Simulation summary

| Crystal | Space group | Theory | Result | observed |
|---|---|---|---|---|
| cubic BaMoO4 | Ia-3d, No. 230 | r2SCAN+U+rVV10 | bulk modulus B 41 GPa | BaMoO4 (scheelite, I41/a): bulk modulus = 56 GPa (high-pressure synchrotron powder X-ray diffraction) |
| hexagonal GaS | - | HSE | theoretical direct gap Eg^dir 2.74 eV; theoretical band gap in the presence of spin-orbit coupling 2.31 eV | smallest direct gap = 2.8 eV (298 K, approximate one-photon absorption edge), band gap = 2.4 eV (approximate) |
| Sc3Ti2Ge3 | P63/mcm | r²SCAN | bulk modulus B 101 GPa | - |
| orthorhombic Ta4PtZn2 | Immm, No. 71 | r²SCAN | net spin moment 0.00 Bohr magnetons per atom | - |